DFT results

compound  symmetry  system  theory  remark  result  experimental value
NbTi3O8  #71  -  GGA-PBE  doubtful: the average over energy may be far from the value at the Fermi level itself, and can even change the other way  electronic DOS in a window of about ±0.4 eV centered on the Fermi energy 0.356 states/eV per atom  -
ordered Mg0.5Zn0.5O  #31  uniaxial strain ∥ [010]: +1%  HSE06@PBE  -  calculated min. direct gap 3.415 eV  Mg0.5Zn0.5O (alloy, P63mc): band gap 4.5 eV (film)
TiSnS4  #119  at 4.5 gigapascals  GGA-PBE  -  cell volume per atom 22.6 Å3/atom  -
InGaAl2Se6  #8  -  MACE-MPA-0 (machine-learned potential)  without LO-TO splitting  maximum zone-center phonon frequency (no LO-TO splitting) 386 cm^-1  -
GeO2  Fm-3m  -  MS2  doubtful: it includes the strain energy of another functional's geometry  ΔEf -1.01 eV atom⁻¹  GeO2 (amorphous): formation enthalpy -1.8658 eV/atom
beta-Ge3N4  P63/m  -4.5% biaxial strain in the (0001) plane, other dimensions held  GGA-PBEsol  -  calculated E_gap 2.81 eV  -
Co3Ag2Cu  P3m1  +0.8% biaxial strain in the (0001) plane  GGA-PBE  -  cell volume per atom 13.6 Å3/atom  -
cubic strontium titanate  #221  uniaxial strain ∥ [110]: -1%  GGA-PBEsol  -  energy relative to the unstrained structure 1.116 meV per atom; uniaxial stress (tension positive) -2.935 GPa  -
CrGaS2Cl2  -  freestanding sheet  r²SCAN  -  largest local magnetic moment (spin contribution) 2.975 μB  -
CaAl2Si2-type BaCd2As2  -  -  CHGNet 0.3.0 (machine-learned potential)  -  bulk modulus B0 33 GPa  -
Cu2WS4 (copper tungsten sulfide)  -  freestanding sheet, εyy = +4%, other strain components zero, y in-plane and ⊥ shortest lattice vector  PW91+U  -  CBM depth below vacuum 4.34 eV  -
ilmenite-type ZnSiO3  R-3  +1.5% uniaxial strain along [1-100], other dimensions held  rigid-ion Morse (force field)  -  energy relative to the unstrained structure 2.264 meV per atom; uniaxial stress (tension positive) 5.127 GPa  -
Ge2Sb2Te5 (GST)  #8  uniaxial strain ∥ [001]: -1.5%  GGA-PBE  -  cell volume per atom 31.9 Å3/atom  -
CoZnAsBr  #160  (0001) in-plane biaxial strain of -1.2%  GGA-PBEsol  -  electronic DOS in a window of about ±0.2 eV centered on the Fermi energy 0.330 states/eV per atom; average Fermi velocity 3.472 10⁵ m/s; energy relative to the unstrained structure 1.689 meV per atom; direction-averaged in-plane stress σip (positive for tension) -1.109 GPa  -
ordered Ge0.25Si0.75  #115  -  revTPSS  -  bulk modulus B0 88 GPa  -
rock salt nickel oxide  -  -  GGA-PBE  not the ground state  electronic DOS in a window of about ±0.2 eV centered on the Fermi energy 0.657 states/eV per atom; average Fermi velocity 3.456 10⁵ m/s; spin polarization near the Fermi level -1.69 %; largest local magnetic moment (spin contribution) 1.292 μB  ordered moment 1.81 μB (single crystal, for Ni, spin moment gS, neutron diffraction)
Fe3Co  #65  -  revPBE  -  calculated E_gap 0.00 eV  -
Cu2InGaO4  #164  (10-10) in-plane biaxial strain of +2.4%  GGA-PBE  -  energy relative to the unstrained structure 11.95 meV per atom; direction-averaged in-plane stress σip (positive for tension) 6.073 GPa  -
Ga2InAs2Sb  Cm  -  PET-OMat-S (machine-learned potential)  -  lowest optical phonon frequency at Γ (imaginary shown as negative) 54.51 cm^-1  -
TiO2  C2221  -  GGA-PBE  -  cell volume per atom 24.6 Å3/atom  TiO2 (P42/mnm): volume 10.40 Å³/atom (diffraction)
MgZn3Se4  R3m  -  SevenNet-0 (machine-learned potential)  without LO-TO splitting  maximum zone-center phonon frequency (no LO-TO splitting) 280 cm^-1  -
K3Ta2NbO9  #123  +2.25% shear, axes [100] and [001]  GGA-PBEsol  -  average nearest-neighbor distance 2.151 angstrom; d_min(Ta–first shell) 1.992 angstrom; longest Ta–X distance (X = first-shell neighbor) 1.993 angstrom  -
YScSi2O7  C2  +3.6% biaxial strain in the (001) plane, other dimensions held  HSE03  -  calculated min. direct gap 6.037 eV  -
SnGe3O8  P2  +2% uniaxial strain along [001], other dimensions held  GGA-PBEsol  -  lowest optical phonon frequency at Γ (imaginary shown as negative) 156.9 cm^-1; orientationally averaged electronic relative permittivity εr,∞ 4.841; orientationally averaged refractive index in the long-wavelength limit 2.200  -
beta-tetraphosphorus pentasulfide  -  -  rev-vdW-DF2  -  cell volume per atom 22.5 Å3/atom  volume 23.20 Å³/atom (diffraction)
PbGe2Si5  #160  -  GGA-PBE  -  mass density 4.360 g/cm3; average nearest-neighbor distance 2.419 angstrom; lattice parameter a 4.033 angstrom; lattice parameter c 39.99 angstrom; ⟨d⟩ from the Pb site to its 4 NNs 2.619 angstrom  -
Ta2Nb2AsBi3  #5  (001) in-plane biaxial strain of +2%  GGA-PBE  -  electronic DOS in a window of about ±0.2 eV centered on the Fermi energy 0.298 states/eV per atom  -
h-scandium nitride  #194  -  HSE03  -  calculated E_gap 1.25 eV  ScN (Fm-3m): band gap 0.9 eV
WZr3SeTe7  #6  -  rev-vdW-DF2  -  calculated E_gap 0.00 eV  -
FeCoNi2  #12  -  SevenNet-l3i5 (machine-learned potential)  -  lowest optical phonon frequency at Γ (imaginary shown as negative) 127.5 cm^-1  -
In2GaAlO6  Cm  +3% biaxial strain in the (001) plane  SevenNet-0 (machine-learned potential)  -  energy relative to the unstrained structure 13.01 meV per atom; direction-averaged in-plane stress σip (positive for tension) 5.877 GPa  -
CdHgZnS3  #156  (0001) in-plane biaxial strain of -2%  Stillinger-Weber (force field)  -  energy relative to the unstrained structure 8.288 meV per atom; direction-averaged in-plane stress σip (positive for tension) -2.908 GPa  -